BaPbSn2O6 (P4/mmm) by DFT (LDA) → minimum optical phonon frequency ω_min at the Γ point (imaginary modes negative) -85.56 1/cm, one-third of the trace of the high-frequency dielectric tensor 5.307, static refractive index n(0) averaged over directions 2.304, optical birefringence (extraordinary minus ordinary) -0.022
monoclinic Ni4Zn3Si3 (Pm) by DFT-PBEsol → mass per unit volume 6.817 g/cm3, average nearest-neighbour interatomic distance 2.342 Å, unit-cell parameter a 4.915 Å, unit-cell parameter b 3.828 Å, lattice constant c 6.670 Å, β (conventional cell) 90.06 °
rhombohedral ordered Sn0.125Si0.875C (R3m) by PET-OMat-S+D3(BJ) (machine-learned potential) → polycrystalline shear modulus in the Voigt-Reuss-Hill approximation 165.9 GPa, Hill Young's modulus E_H 390.0 GPa, elastic stiffness constant C11 434.2 GPa, elastic stiffness constant C12 99.35 GPa, elastic stiffness constant C13 55.18 GPa, elastic stiffness constant C33 516.6 GPa
orthorhombic ordered Ge0.8Si0.2 (Imma) by DFT-PBEsol → unit-cell parameter a 3.983 Å, unit-cell parameter b 3.987 Å, lattice constant c 28.14 Å, mass per unit volume 4.735 g/cm3, average nearest-neighbour interatomic distance 2.432 Å, shortest Ge nearest-neighbour distance 2.421 Å
ordered Hf0.5Zr0.5Se2, 2D sheet, uniaxial strain ε_xx = +1%, x ∥ shortest lattice vector by PET-MAD-S 1.6 (machine-learned potential) → minimum optical phonon frequency ω_min at the Γ point (imaginary modes negative) 55.88 1/cm
monoclinic Ga2Al5As7 (C2), (100) plane strained biaxially by -1.5% by DFT-PBEsol → atomic volume 23 Å³/atom
ε-Cu3Sn (Pmmn), (001) plane strained biaxially by +2.4% by DFT-PBEsol → unit-cell parameter a 4.366 Å, unit-cell parameter b 5.575 Å, lattice constant c 4.624 Å, mass per unit volume 9.130 g/cm3, average nearest-neighbour interatomic distance 2.596 Å, shortest Sn nearest-neighbour distance 2.683 Å [lab value: Cu3Sn (Pmmn): a = 4.32, b = 5.49, c = 4.74 Å (diffraction, on the paper's own axes); unstrained Cu3Sn (orthorhombic Cu3Ti type, Pmmn): density 8.9 g/cm³]
4H-ZnS, (0001) plane strained biaxially by -2.25%, remaining dimensions unchanged by DFT-PBE → energy relative to the unstrained structure 12.56 meV atom⁻¹, mean biaxial stress (tension positive) -4.227 GPa